Calculated properties

Gd2NiO4 (I4/mmm) was studied in r2SCAN+U, where its atomic volume equals 12.3 Å3/atom.
Within r²SCAN, calcium amide (Ca(NH2)2) (P2_1/c) is found to have an atomic volume of 9.6 Å3/atom.
Within r²SCAN, Ba2SrSi6O12N2 (P-3) is found to have an atomic volume of 13.5 Å3/atom.
AgGaSeS (Cc) was studied in r²SCAN, where its atomic volume equals 23.1 Å3/atom.
Within r2SCAN+U, NaV(SO4)2 (C2/m) is found to have an atomic volume of 12.3 Å3/atom. When it is measured, the volume is 12.30 Å³/atom (293 K, diffraction).
scheelite-type calcium selenate was studied in r²SCAN, where its atomic volume equals 12.4 Å3/atom.
dysprosium diselenide (DySe2) (P4/nmm) was studied in r²SCAN, where its atomic volume equals 22.7 Å3/atom.
VO2 (P-1) was studied in r2SCAN+U, where its atomic volume equals 11.2 Å3/atom. In experiments on VO2 (P21/c), the volume is 9.84 Å³/atom (diffraction).
Within r2SCAN+rVV10, Cs2LiScI6 (P-3m1) is found to have an atomic volume of 39.7 Å3/atom.
CaLaAgF6 (P3) was studied in r²SCAN, where its atomic volume equals 13.7 Å3/atom.
Within r²SCAN, alpha-silver(II) sulfate (C2/c) is found to have an atomic volume of 13.1 Å3/atom.
Within r²SCAN, PtGaCrO6 (P4_2nm) is found to have an atomic volume of 10.0 Å3/atom.
Bi2Se2S (R3m) was studied in r2SCAN+rVV10, where its atomic volume equals 28.1 Å3/atom.
Within r²SCAN, BaSr2RuO5 (Immm) is found to have an atomic volume of 15.2 Å3/atom.
Within r²SCAN, Ba6Zn7F26 (C2/m) is found to have an atomic volume of 14.1 Å3/atom. In experiments on it, the volume is 14.16 Å³/atom (diffraction).
Hf2ZrS6 (C2/m) was studied in r2SCAN+rVV10, where its atomic volume equals 23.1 Å3/atom.
CuHg2BSe4 (I-4) was studied in r²SCAN, where its atomic volume equals 22.4 Å3/atom.
Within r²SCAN, Mg4TiN4 (P-1) is found to have an atomic volume of 11.9 Å3/atom.
Within r2SCAN+rVV10, calcium tetrafluoroborate (Ca(BF4)2) (C2/m) is found to have an atomic volume of 10.5 Å3/atom. Measurements on Ca(BF4)2 (Pbca) find a volume of 12.56 Å³/atom (diffraction).
Within r2SCAN+rVV10, K2Sn2Se5 (C2/c) is found to have an atomic volume of 29.6 Å3/atom.
Sm3(BO3)S3 (P-1) was studied in r²SCAN, where its atomic volume equals 17.4 Å3/atom.
LaB3O6 (P21/c) was studied in r²SCAN, where its atomic volume equals 9.1 Å3/atom. In the lab, LaB3O6 (C2/c) shows a volume of 10.60 Å³/atom (diffraction).
Ir3Cu (R-3m) was studied in r²SCAN, where its atomic volume equals 13.7 Å3/atom.
Within r²SCAN, YAl2N3 (Cmc2_1) is found to have an atomic volume of 12.4 Å3/atom.